BEEF-vdW gives the (1 0 0) surface of Nb$_2$ZrC$_2$ (Immm) (4.8 Å thin film) (remark: doubtful: it includes the strain energy of another functional's geometry) a surface energy of 3.1 J/m².

LDA gives Sr3ZnTaNbO9 (P3m1) (remark: doubtful: it includes the strain energy of another functional's geometry) a formation energy of -3.1 eV per atom.

r²SCAN predicts that AlIn$_2$As$_3$ (P6$_3$mc) has a calculated smallest direct gap of 0.714 eV.

PBEsol predicts that a (100)-oriented film of chromium monoboride (~9 Å thick) has a density of states within about 0.2 eV of the Fermi level of 0.800 states/eV per atom.

PBEsol gives SnPd$_2$Sr$_5$ (Fmmm) a density of states within about 0.4 eV of the Fermi level of 0.565 states/eV per atom.

HSE06 gives the (0 0 1) surface of scheelite-type strontium chromate (6.1 Å thin film) a calculated band gap of 4.2 eV. As measured, bulk SrCrO4 (P21/c) has a band gap of 2.44 eV (powder, UV-visible diffuse reflectance).

r²SCAN gives the (1 0 0) surface of SnPd$_5$ (C2/m) (8.3 Å thin film) a work function of 4.7 eV.

HSE06 predicts that a neutral Br vacancy (4-fold site) in Na2HgBr4 (Cmmm) (28-atom cell, from the pure elements) (remark: doubtful: it includes the strain energy of another functional's geometry) has a formation energy of 2.5 eV.

r²SCAN predicts that a Pd substitutional on Pt (Pd$_\text{Pt}$) (site 2 of 3) in Cu$_3$Pt$_5$ (R-3m) (dopant: Pd, 20%) has a lattice constant a of 5.439 Å, a lattice constant c of 13.12 Å, a mean distance from the doped site to its 12 nearest neighbours of 2.706 Å and a change in volume per atom of -0.434 %.

r²SCAN+SOC predicts that Ca4GaSb (P4/mmm) has a density of states within about 0.4 eV of the Fermi level of 0.388 states/eV per atom.

N12 gives a Rh substitutional on Ge (Rh$_\text{Ge}$) in tetragonal copper cadmium germanium selenide (1/4 substitution) a substitution energy of 1.5 eV.

PET-OMat-S (machine-learned potential) gives the (110) surface of TiMnAl2 (P4/mmm) (5.9 Å film) a surface energy of 1.7 J/m².